Bi3CaO6 (R-3, rhombohedral) by DFT (r2SCAN) -> mean atomic volume 16.1 Å³ per atom
defect chalcopyrite Al2CdS4 by DFT (r2SCAN) -> modulus of rigidity (G) 23 GPa, Young's modulus 59 GPa
Y2AsSe (R-3m) by DFT (r2SCAN) -> mean atomic volume 24.4 Å³ per atom
GaGeTe (R-3m, rhombohedral), temperature: 300, grain: 50 by Boltzmann equation in PET-MAD, on a structure that the potential relaxed and DFT didn't -> coherence (tunnelling) conductivity normalised to total κL at 300 K (BTE, MLIP force constants) 0.27 %, proportion of heat-carrying phonon scattering due to 4-phonon interactions at 300 K (Peierls-Boltzmann equation, machine-learning force field) 7.6 %, phonon mean free path at 50% cumulative lattice thermal conductivity at 300 K (BTE, machine-learning potential) 140.3 nm, κph(300 K) along a from Boltzmann transport with a machine-learned force field 22.80 W/m-K, lattice thermal conductivity along the b axis at 300 K from the Boltzmann transport equation with a machine-learning potential 22.80 W/m-K, lattice thermal conductivity κL in the c direction at 300 K from the phonon BTE with a machine learning interatomic potential 2.49 W/m-K
PdRh2NiY4 (R-3m, rhombohedral), (01-18) slab, spin-unpolarized by DFT (PBEsol) -> E_vac − EF 3.43 eV
Rb2Te2 (Pbam, orthorhombic) by r2SCAN+rVV10 with independent particles and HSE06's gap, at long wavelengths -> long-wavelength birefringence in the independent-particle approximation 0.658, index of refraction n(λ → ∞) at the independent-particle level 2.38
WO2 (P63/mmc) by r2SCAN+rVV10 -> compression modulus 119 GPa
popovite (Cu5O10As2) by r2SCAN+U -> compression modulus 92 GPa
CdP2 (P43212) by r2SCAN+rVV10 -> mean atomic volume 20.1 Å³ per atom [observed: CdP2 (Pna21): volume 23.07 Å³/atom (diffraction)]
TaZr6SbO17 (Ima2, orthorhombic) by DFT (r2SCAN) -> modulus of rigidity (G) 105 GPa, Young's modulus 272 GPa
AlNaKCsH2F4 (I-4m2, tetragonal), (1 1 1) slab by r2SCAN+rVV10 -> surface formation energy 0.50 J/m2
SnPdNa2 (F-43m, cubic) by r2SCAN, for the best-conducting or the mean polarisation (remark: above a zero of ε1 at 2.44 eV that is too damped to count) -> lowest plasmon excitation energy (polarization-averaged or polarized along the best-conducting direction) 11.31 eV
AlZnSbTe (R3m, rhombohedral), temperature: 300 by Boltzmann equation in the hybrid HSE06 -> average lattice thermal conductivity at 300 K (HSE06) 15.3 W/m-K, κL along the lowest-κ direction at 300 K (HSE06, BTE) 14.34 W/m-K, anisotropy factor κ_lat(max)/κ_lat(min) at T = 300 K from the BTE with the HSE06 hybrid functional 1.10, mean relative phonon linewidth at 300 K (BTE, HSE06) 0.63 %, relative weight of the Wigner coherence term in κ_lat at 300 K (BTE with the HSE06 hybrid functional) 0.28 %
Li3Ti4PdPt3In3Sn (R3m) by r2SCAN+rVV10 -> calculated density 9.16 g/cm^3, energy above the convex hull of competing phases 8 meV atom⁻¹, E_coh 4.63 eV atom⁻¹
SnSbTe (P4/nmm, tetragonal) by r2SCAN+rVV10 -> mean atomic volume 30.2 Å³ per atom
ZnTl2SiTe4 (I-42m, tetragonal), temperature: 900, bands: hse06, carriers: holes, doping: 19 by AMSET without the carriers' screening of phonons (r2SCAN's bands fitted to HSE06's, with spin-orbit coupling) -> μh (AMSET, 900 K) 3 cm2/V·s, hole drift mobility along the second-best axis at T = 900 K from AMSET 3 cm2/V·s, polar optical phonon (POP) fraction of intrinsic hole scattering at 900 K 96 %, Fröhlich scattering rate for holes in the pristine material at 900 K 563.9 per ps, AMSET-calculated mobility at 900 K for a hole concentration of 10¹⁹ cm⁻³ 3 cm2/V·s, p-type conductivity at p = 10¹⁹ cm⁻³ and 900 K (AMSET) 5 S/cm
V13TiLa12O42 (P1, triclinic) by DFT (r2SCAN) -> mean atomic volume 12.0 Å³ per atom
Bi2PTe3Br3 (P31m, trigonal) by HSE06 with spin-orbit coupling -> Rashba character of the spin texture around the valence band maximum in HSE06 100 %
Tc (Im-3m, cubic), spin-unpolarized by r2SCAN+rVV10 -> calculated E_gap 0.00 eV [observed: Tc (P63/mmc): band gap 0 eV (a metal, no gap)]
ErCa3O4 (Pm-3m, cubic) by DFT (r2SCAN) -> compression modulus 135 GPa
Mo4RuAl6B4 (Immm) by DFT (r2SCAN) -> mean atomic volume 12.0 Å³ per atom
NiCs2O4 (Pnma, orthorhombic) by r2SCAN+U -> net spin moment 0.00 Bohr magnetons per atom
TiScLiB6 (P6mm, hexagonal) by DFT (r2SCAN) -> mean atomic volume 9.2 Å³ per atom
Al3ZnSr (I4mm, tetragonal) by DFT (r2SCAN) -> modulus of rigidity (G) 50 GPa, Young's modulus 118 GPa
Cd3Cs2Te4 (P2/c, monoclinic) by Boltzmann equation in r2SCAN+rVV10 -> off-diagonal share of the phonon thermal conductivity at 300 K (r2SCAN including dispersion interactions) 20 %, lattice thermal conductivity anisotropy ratio κ_max/κ_min at 300 K (BTE, r2SCAN) 1.40, lattice thermal conductivity along the least conductive direction at 300 K (BTE, r2SCAN) 0.43 W/m-K, r2SCAN+vdW average phonon linewidth-to-frequency ratio at 300 K 3.7 %, average lattice thermal conductivity at 300 K from the Boltzmann transport equation with r2SCAN 0.51 W/m-K
Bi2Al2NaKSb6 (Pmn21, orthorhombic), temperature: 600, bands: hse06, carriers: electrons, doping: 19 by AMSET without the carriers' screening of phonons (r2SCAN's bands fitted to HSE06's, with spin-orbit coupling) -> polar optical phonon (POP) fraction of intrinsic electron scattering at 600 K 81 %, electron POP scattering rate at 600 K (undoped crystal) 55.2 per ps, AMSET n-type conductivity at 600 K for n = 10¹⁹ cm⁻³ 86 S/cm, AMSET-predicted Seebeck coefficient α at 600 K for 10¹⁹ cm⁻³ electron doping -370 μV K⁻¹
WMoSe2S2 (P-6m2), carriers: holes by PBEsol, with HSE06's band energies -> relative contribution of acoustic modes to the resistivity of holes, to the nearest 5% 10 %, hole density-of-states effective mass (HSE06 bands) 0.85 m₀
ThGe (Fm-3m, cubic) by DFT (r2SCAN) -> modulus of rigidity (G) 48 GPa, Young's modulus 123 GPa
Al6ZrY (P4/mmm, tetragonal) by linear response in r2SCAN -> electron-phonon mass enhancement parameter λ at the r2SCAN level 0.31
CsInWO4BrCl (Cmce) by DFT (r2SCAN) -> lattice contribution to the thermal conductivity at 300 K, maximized over direction (Boltzmann equation, r2SCAN functional) 0.88 W/m-K
Zr3Se4 (Cmmm, orthorhombic) by DFT (r2SCAN) -> net spin moment 0.00 Bohr magnetons per atom
CuNi4Fe (C2/m, monoclinic) by phonons alone in PBEsol, with the spins held in order, at 300 K -> ρph(300 K) 2.82 micro-ohm cm, electron MFP for e-ph scattering ℓe-ph(300 K) 54.5 nm